* GaPt5 in P-1: r²SCAN unit-cell edge length a 3.973 Å, unit-cell parameter b 4.778 Å, lattice parameter c 5.525 Å, mass per unit volume 19.16 g/cm3, avg. NN distance r_NN 2.717 Å, average bond length from Ga to its 12 closest atoms 2.762 Å
* MoIn4 in Im-3m: r²SCAN unit-cell edge length a 6.358 Å, mass per unit volume 7.175 g/cm3, avg. NN distance r_NN 2.753 Å
* ordered AlAs0.25Sb0.75 in P3m1, -1.5% uniaxial strain parallel to [0001]: r²SCAN unit-cell edge length a 4.284 Å, lattice parameter c 13.88 Å, mass per unit volume 4.126 g/cm3, avg. NN distance r_NN 2.585 Å, smallest first-neighbour distance of arsenic 2.461 Å, d_max from As to its first coordination shell 2.568 Å
* K2PbSnAs2 in P3m1: r²SCAN unit-cell edge length a 4.212 Å, lattice parameter c 12.68 Å, mass per unit volume 4.721 g/cm3, avg. NN distance r_NN 2.944 Å
* SiTe2 in Ibam, +1.5% biaxial strain in the (001) plane: r2SCAN+D3(BJ) unit-cell edge length a 6.875 Å, unit-cell parameter b 9.698 Å, lattice parameter c 6.432 Å, mass per unit volume 4.388 g/cm3, avg. NN distance r_NN 2.523 Å, smallest first-neighbour distance of silicon 2.523 Å; vs experimental value: unstrained SiTe2 (phase not stated): density 4.39 g/cm³
* AsBe2Li2P in P4mm: r²SCAN unit-cell edge length a 3.673 Å, lattice parameter c 6.095 Å, mass per unit volume 2.782 g/cm3, avg. NN distance r_NN 2.374 Å
* Cu2MgSc in Fm-3m: r²SCAN unit-cell edge length a 6.351 Å, mass per unit volume 5.090 g/cm3, avg. NN distance r_NN 2.750 Å
* AlGa2Ni3 in P-3m1: r²SCAN unit-cell edge length a 4.063 Å, lattice parameter c 4.972 Å, mass per unit volume 8.000 g/cm3, avg. NN distance r_NN 2.476 Å
* Ca3Ga2O6 in I4/mmm: r²SCAN unit-cell edge length a 3.766 Å, lattice parameter c 18.96 Å, mass per unit volume 4.393 g/cm3, avg. NN distance r_NN 2.001 Å, smallest first-neighbour distance of gallium 1.853 Å, d_max from Ga to its first coordination shell 1.923 Å
* Al2BGa2N5 in Imm2: HSE unit-cell edge length a 2.994 Å, unit-cell parameter b 2.998 Å, lattice parameter c 21.75 Å, mass per unit volume 4.665 g/cm3, avg. NN distance r_NN 1.827 Å
* Al3GaInN5 in R3m, biaxially strained by +1.5% in the (0001) plane: r²SCAN unit-cell edge length a 3.237 Å, lattice parameter c 39.23 Å, mass per unit volume 4.694 g/cm3, avg. NN distance r_NN 1.920 Å, smallest first-neighbour distance of gallium 1.959 Å, d_max from Ga to its first coordination shell 1.981 Å
* CdZn3S3Te in P3m1: r²SCAN unit-cell edge length a 3.979 Å, lattice parameter c 13.40 Å, mass per unit volume 4.809 g/cm3, avg. NN distance r_NN 2.414 Å
* H6NaOsY in F-43m, at a pressure of 4 GPa: r²SCAN unit-cell edge length a 6.914 Å, mass per unit volume 6.193 g/cm3, avg. NN distance r_NN 1.868 Å, smallest first-neighbour distance of osmium 1.703 Å, d_max from Os to its first coordination shell 1.703 Å, volume change -4.815 %
* In3SbTe2 in I4/mmm: GGA-PBEsol unit-cell edge length a 4.322 Å, lattice parameter c 18.30 Å, mass per unit volume 7.010 g/cm3, avg. NN distance r_NN 3.021 Å
* Ag2CdO4 in I4_1/a: r²SCAN unit-cell edge length a 5.874 Å, lattice parameter c 10.03 Å, mass per unit volume 7.524 g/cm3, avg. NN distance r_NN 2.055 Å
* CGe4Sn in I-4m2: r²SCAN unit-cell edge length a 3.846 Å, lattice parameter c 16.73 Å, mass per unit volume 5.652 g/cm3, avg. NN distance r_NN 2.324 Å, smallest first-neighbour distance of carbon 2.188 Å, d_max from C to its first coordination shell 2.188 Å
* Bi2S3Sb2 in R-3m: rVV10 unit-cell edge length a 4.197 Å, lattice parameter c 39.22 Å, mass per unit volume 6.308 g/cm3, avg. NN distance r_NN 2.866 Å
* MgRh5 in P-62m: GGA-PBEsol unit-cell edge length a 4.694 Å, lattice parameter c 4.365 Å, mass per unit volume 10.74 g/cm3, avg. NN distance r_NN 2.677 Å
* ordered Ga0.2Al0.8As in Cm: r²SCAN unit-cell edge length a 13.31 Å, unit-cell parameter b 4.017 Å, lattice parameter c 9.830 Å, mass per unit volume 4.011 g/cm3, avg. NN distance r_NN 2.457 Å, β angle of the conventional unit cell 119.5 degrees
* C2NTi3 in P-3m1, +2.4% uniaxial strain parallel to [1-100]: r²SCAN unit-cell edge length a 3.087 Å, lattice parameter c 7.419 Å, mass per unit volume 4.997 g/cm3, avg. NN distance r_NN 2.135 Å, smallest first-neighbour distance of nitrogen 2.157 Å, d_max from N to its first coordination shell 2.204 Å
* K2TlInCl8 in I-4: r²SCAN unit-cell edge length a 6.935 Å, lattice parameter c 15.21 Å, mass per unit volume 3.091 g/cm3, avg. NN distance r_NN 2.555 Å, smallest first-neighbour distance of indium 2.390 Å, d_max from In to its first coordination shell 2.390 Å
* InAlP2 in R3m, +2% biaxial strain in the (11-20) plane: r²SCAN unit-cell edge length a 4.070 Å, lattice parameter c 40.31 Å, mass per unit volume 3.568 g/cm3, avg. NN distance r_NN 2.450 Å, smallest first-neighbour distance of aluminum 2.387 Å, d_max from Al to its first coordination shell 2.474 Å
* orthorhombic MgGeN2 in Pna21: r²SCAN unit-cell edge length a 5.497 Å, unit-cell parameter b 6.606 Å, lattice parameter c 5.171 Å, mass per unit volume 4.419 g/cm3, avg. NN distance r_NN 1.910 Å, average bond length from Ge to its 4 closest atoms 1.865 Å; vs experimental value: a = 5.494, b = 6.611, c = 5.166 Å (wurtzite-derived orthorhombic, powder, on the paper's own axes), density 4.41 g/cm³ (X-ray density, X-ray powder diffraction)
* Li3MoO3F3 in R3, at 3 GPa: r²SCAN unit-cell edge length a 4.973 Å, lattice parameter c 13.68 Å, mass per unit volume 3.771 g/cm3, avg. NN distance r_NN 1.864 Å, smallest first-neighbour distance of molybdenum 1.742 Å, d_max from Mo to its first coordination shell 1.742 Å